When calcium nitride hydride (Ca2NH) in P-3m1, No. 164 is calculated with PBEsol (remark: without LO-TO splitting), the ω_max(Γ) is 757 cm^-1.
When TaPd6Al in P4/mmm, No. 123 is calculated with PBEsol (remark: without LO-TO splitting), the ω_max(Γ) is 238 cm^-1.
We ran r2SCAN on La2AuZnSi2 in P-6m2, No. 187 (remark: without LO-TO splitting) and found that its ω_max(Γ) is 301 cm^-1.
We ran PET-OMAD-S+D3(BJ) (machine-learned potential) on Al7As6Sb in R3m, No. 160 (remark: without LO-TO splitting) and found that its ω_max(Γ) is 388 cm^-1.
We ran PET-OMat-S (machine-learned potential) on PtAl4Si in R-3m, No. 166 (remark: without LO-TO splitting) and found that its ω_max(Γ) is 312 cm^-1.
We ran PET-OMat-S (machine-learned potential) on Nb3Ti2Mo in Amm2, No. 38 (remark: without LO-TO splitting) and found that its ω_max(Γ) is 212 cm^-1.
We ran Stillinger-Weber (force field) on Hg2ZnSTe2 in Cm (remark: without LO-TO splitting) and found that its ω_max(Γ) is 398 cm^-1.
When InAs (P63mc) is measured, the highest zone-centre phonon is 217.2 cm⁻¹ (nanostructure, 78 K, Raman scattering). We ran rev-vdW-DF2 on wurtzite InAs in P63mc (-1.6% uniaxial strain along [0001]) (remark: without LO-TO splitting) and found that its ω_max(Γ) is 208 cm^-1.
We ran PBEsol on Au2CdGeSe2Te2 in Fmm2, No. 42 (constrained to the Ag2CdGeSe2Te2 lattice) (remark: without LO-TO splitting) and found that its ω_max(Γ) is 220 cm^-1.
When RbK2NaBr4 in P2/m, No. 10 (constrained to the RbK2NaI4 lattice) is calculated with PBEsol (remark: without LO-TO splitting), the ω_max(Γ) is 113 cm^-1.
When MgRh2NiC in P4/mmm, No. 123 is calculated with PBEsol (remark: without LO-TO splitting), the ω_max(Γ) is 562 cm^-1.
We ran PET-OMat-S (machine-learned potential) on NaSbTe2 in P4mm, No. 99 (remark: without LO-TO splitting) and found that its ω_max(Γ) is 176 cm^-1.
When GaAl2As3 in C222_1, No. 20 is calculated with PBEsol (remark: without LO-TO splitting), the ω_max(Γ) is 377 cm^-1.
We ran PBEsol on InPS3Se in P1, No. 1 (ε_[001] = +1.5%, uniaxial) (remark: without LO-TO splitting) and found that its ω_max(Γ) is 535 cm^-1.
We ran PET-OMat-S (machine-learned potential) on Ta2NbPd in P4/mmm, No. 123 (remark: without LO-TO splitting) and found that its ω_max(Γ) is 212 cm^-1.
We ran r2SCAN on Ca2C3 in Pnnm (remark: without LO-TO splitting) and found that its ω_max(Γ) is 1686 cm^-1.
When BaSnZnSb2 in Cmc2_1, No. 36 is calculated with PET-MAD-S 1.6 (machine-learned potential) (remark: without LO-TO splitting), the ω_max(Γ) is 148 cm^-1.
We ran PET-OMat-S (machine-learned potential) on VWB4 in Immm (remark: without LO-TO splitting) and found that its ω_max(Γ) is 866 cm^-1.
We ran PBEsol on ScNiZn4 in P-6m2, No. 187 (remark: without LO-TO splitting) and found that its ω_max(Γ) is 317 cm^-1.
When Ba2InO4 in I4/mmm, No. 139 is calculated with SevenNet-0 (machine-learned potential) (remark: without LO-TO splitting), the ω_max(Γ) is 487 cm^-1.
When Cu2NbAs2 in P-3m1, No. 164 is calculated with SG4 (remark: without LO-TO splitting), the ω_max(Γ) is 243 cm^-1.
When Zr2PtS6 in P-3m1, No. 164 is calculated with rVV10 (remark: without LO-TO splitting), the ω_max(Γ) is 338 cm^-1.
We ran r2SCAN on Ca3Fe2PbO9 in P-3m1 (on the lattice of Ba3Fe2PbO9) (remark: without LO-TO splitting) and found that its ω_max(Γ) is 659 cm^-1.
Measurements on KHF2 (I4/mcm) find a highest zone-centre phonon of 1450 cm⁻¹ (infrared absorption between 90 and 293 K). We ran optPBE-vdW on potassium bifluoride (KHF2) in R-3m, No. 166 (remark: without LO-TO splitting) and found that its ω_max(Γ) is 1412 cm^-1.
When selenium dioxide (SeO2) in P4_2/mbc, No. 135 ((001)-plane biaxial strain: -1%) is calculated with MACE-MPA-0+D3(BJ) (machine-learned potential) (remark: without LO-TO splitting), the ω_max(Γ) is 856 cm^-1.
We ran MACE-MPA-0+D3(BJ) (machine-learned potential) on ZrCl3Br in Pmn2_1, No. 31 (constrained to the SnCl3Br lattice) (remark: without LO-TO splitting) and found that its ω_max(Γ) is 407 cm^-1.
When CuCdGaS3 in Cm, No. 8 ((001)-plane biaxial strain: -3%) is calculated with PET-OMAD-S (machine-learned potential) (remark: without LO-TO splitting), the ω_max(Γ) is 373 cm^-1.
When SrLaO4 in Cm is calculated with r2SCAN (remark: without LO-TO splitting), the ω_max(Γ) is 1025 cm^-1.
We ran PET-OMat-S (machine-learned potential) on ZrTiC2 in P-3m1, No. 164 (remark: without LO-TO splitting) and found that its ω_max(Γ) is 612 cm^-1.
We ran PBEsol on Sc6Sn2N in P-3m1 (remark: without LO-TO splitting) and found that its ω_max(Γ) is 482 cm^-1.
Experimentally, MoSSe (Janus 2H-type monolayer, P3m1) has a highest zone-centre phonon of 444 cm⁻¹ (monolayer, 10 K, Raman). When MoSSe in Cm (+2.25% biaxial strain in the (100) plane, other dimensions held) is calculated with rVV10 (remark: without LO-TO splitting), the ω_max(Γ) is 399 cm^-1.
When Nb5Ru in P4/mmm, No. 123 (ε_[100] = +0.8%, uniaxial) is calculated with PBEsol (remark: without LO-TO splitting), the ω_max(Γ) is 250 cm^-1.